We ran SevenNet-l3i5 (machine-learned potential) on TiSiO$_{4}$ (#166) (at 2 gigapascals) and found that its volume is 20.2 Å³ per atom.

When Li4Cl3Br (R-3m) (at 8 GPa) is calculated with hybrid DFT (HSE06), the calculated smallest direct gap is 6.802 eV.

When Pd$_{2}$CdAl$_{3}$ (#42) is calculated with PET-OMat-S (machine-learned potential), the formation energy is -0.45 eV per atom.

We ran DFT (r2SCAN) on TiMoC (P3m1) (+2.4% biaxial strain in the (10-10) plane) (remark: doubtful: the cells may differ in a second way, such as a distortion that only some of them made, so their differences needn't come from the stated change) and found that its density of states within about 0.2 eV of the Fermi level is 0.444 states/eV per atom and its mean Fermi velocity is 2.881 10⁵ m/s.

As measured, Al3Ni2 (P-3m1) has a formation enthalpy of -0.5858 eV/atom (δ). We ran SevenNet-l3i5 (machine-learned potential) on δ-Al$_{3}$Ni$_{2}$ (#164) and found that its formation energy is -0.65 eV per atom.

We ran MACE-MPA-0 (machine-learned potential) on TiNiCuLi (#99) (remark: doubtful: it relaxed to a cell whose proportions differ from the given one's by over 8%) and found that its bulk modulus is 50 GPa.

When Ca2TiGeN4 (I-4) (-3% biaxial strain in the (001) plane) is calculated with DFT (LDA), the calculated smallest direct gap is 2.845 eV.

When InBO3 (R-3c) is measured, the volume is 10.36 Å³/atom (296 K, diffraction). We ran SevenNet-l3i5 (machine-learned potential) on calcite-type InBO3 (R-3c) and found that its volume is 10.9 Å³ per atom.

When HgBe$_{3}$S$_{2}$Se$_{2}$ (#25) (+1% equibiaxial strain in (010)) is calculated with DFT (PBEsol), the mean electron effective mass is 0.25 electron masses.

We ran GFN1-xTB (tight binding) on W3MoSe8 (P-6m2) (remark: doubtful) and found that its mean electron effective mass is 0.93 electron masses.

We ran DFT (PBEsol) on BiAgO$_{2}$ (#166) and found that its elastic constant C33 is 202.0 GPa, its elastic constant C44 is 6.16 GPa and its Poisson's ratio (Hill average) is 0.418.

We ran SevenNet-0 (machine-learned potential) on ordered Si$_{2.5}$Ge$_{0.5}$P$_{4}$ (#6) (-1.5% equibiaxial strain in (010)) and found that its energy relative to the unstrained cell is 2.969 meV/atom and its mean in-plane stress, positive in tension is -1.512 GPa.

We ran PET-OMAD-S (machine-learned potential) on Mg$_{2}$PtLi (#194) and found that its volume is 17.4 Å³ per atom.

We ran DFT (PBEsol) on MoFe (#67) (+2% uniaxial deformation along [100]) and found that its net magnetic moment is 1.05 μB per atom.

We ran PW91 on Sc2NbVGa4Sb4 (C222) (remark: doubtful: it includes the strain energy of another functional's geometry) and found that its formation energy is -0.24 eV per atom.

We ran PET-OMat-S (machine-learned potential) on ordered Zr$_{0.5}$Ti$_{0.5}$Si (#31) (-1% equibiaxial strain in (001)) and found that its energy relative to the unstrained cell is 3.036 meV/atom and its mean in-plane stress, positive in tension is -3.031 GPa.

In experiments on unstrained Hf (P63/mmc), the volume is 22.35 Å³/atom (diffraction). When hcp Hf (P63/mmc) (+1.5% biaxial strain in the (10-10) plane) is calculated with PET-OMAD-S (machine-learned potential), the volume is 22.0 Å³ per atom.

As measured, unstrained GaP (F-43m) has a Poisson's ratio of 0.31 (single crystal), a longitudinal speed of sound of 6.32 km/s (298 K) and a transverse speed of sound of 3.75 km/s. As measured, unstrained GaP (zincblende, F-43m) has a Debye temperature of 456 K. When GaP (P63mc) (on the lattice of InP) is calculated with GFN1-xTB (tight binding), the elastic constant C44 is 25.95 GPa, the Poisson's ratio (Hill average) is 0.132, the longitudinal speed of sound in a polycrystal is 4.641 km/s, the transverse speed of sound in a polycrystal is 3.022 km/s and the elastic Debye temperature is 330.1 K.

When FeCoS2 (R-3m) is calculated with DFT (PBEsol), the formation energy is -0.19 eV per atom.

We ran optB86b-vdW on ordered Al$_{0.5}$Ga$_{0.5}$N (#156) and found that its volume is 11.1 Å³ per atom.

When PbCd$_{2}$ZnSe$_{4}$ (#156) is calculated with DFT (PBE), the volume is 30.4 Å³ per atom.

We ran rSCAN on Sc3InB2N6 (C2) (remark: doubtful: it includes the strain energy of another functional's geometry) and found that its formation energy is -0.89 eV per atom.

We ran DFT (PBE) on NiCu$_{3}$ (#225) and found that its volume is 11.7 Å³ per atom.

When LaTaN$_{2}$O (#69) is calculated with PET-MAD-S 1.6 (machine-learned potential), the volume is 13.1 Å³ per atom.

When CuSn$_{3}$ (#12) is calculated with DFT (PBEsol), the density of states within about 0.2 eV of the Fermi level is 0.449 states/eV per atom.

When Ta (Im-3m) is calculated with DFT (LDA), the density of states within about 0.2 eV of the Fermi level is 1.284 states/eV per atom and the mean Fermi velocity is 6.302 10⁵ m/s.

We ran Tersoff (force field) on 4H-SiC (-0.8% equibiaxial strain in (0001)) and found that its energy relative to the unstrained cell is 2.522 meV/atom and its mean in-plane stress, positive in tension is -4.919 GPa.

When CsHgBr$_{3}$ (#221) (-1% uniaxial deformation along [111]) is calculated with DFT (PBEsol), the energy relative to the unstrained cell is 0.242 meV/atom and the uniaxial stress, positive in tension is -0.215 GPa.

When SiSnO4 (P-4m2) is calculated with GW (G0W0@PBE), the calculated band gap is 2.92 eV.

When CoRuCu4 (P4/mmm) is calculated with SevenNet-0 (machine-learned potential) (remark: doubtful: it relaxed to a cell whose proportions differ from the given one's by over 8%; without LO-TO splitting), the highest zone-center phonon frequency is 269 cm⁻¹.

We ran HSE06@PBE on Bi$_{2}$O$_{2}$Te (#160) (at 4 gigapascals) and found that its calculated smallest direct gap is 0.735 eV.

We ran vdW-DF-cx on monoclinic HfO$_{2}$ (#14) (+1.5% uniaxial deformation along [010]) and found that its mean electron effective mass is 1.24 electron masses.